First-principles data

formula  symmetry  case  experiment  functional  result
RuIrSi<sub>4</sub>  R-3m, no. 166  in the RuCoSi<sub>4</sub> lattice  -  GGA-PBEsol  mean distance to the nearest neighbour 2.365 Å; mean distance from the Ir site to its 8 nearest neighbours 2.389 Å
monoclinic HfO<sub>2</sub>  -  at 6 gigapascals  HfO2 (P21/c) at ambient pressure: volume = 11.53 Å³/atom (diffraction)  GGA-PBE  volume 11.4 Å³ per atom
YI<sub>3</sub>  P-31m, no. 162  -  YI3 (R-3): volume = 42.23 Å³/atom (293 K, diffraction)  PBE+D3(BJ)  volume 41.2 Å³ per atom
Nb<sub>3</sub>MoS<sub>7</sub>Se  P3m1, no. 156  +0.5% isotropic strain within the (0001) plane  -  PBE+D3(BJ)  volume 18.8 Å³ per atom
HfTa<sub>2</sub>N<sub>3</sub>  P-3m1, no. 164  -  -  GGA-PBE  volume 11.0 Å³ per atom
TaS<sub>2</sub>  Pnnm, no. 58  -  TaS2 (Fmm2): volume = 35.06 Å³/atom (diffraction)  GGA-PBEsol  volume 19.0 Å³ per atom
MgZnO2  P3m1  +0.75% uniaxial strain along [0001]  -  GGA-PBEsol  volume 11.9 Å³ per atom
NbMoAl<sub>10</sub>  R-3, no. 148  -  -  DFT-LDA  density of states within about 0.4 eV of the Fermi level 0.225 states/eV per atom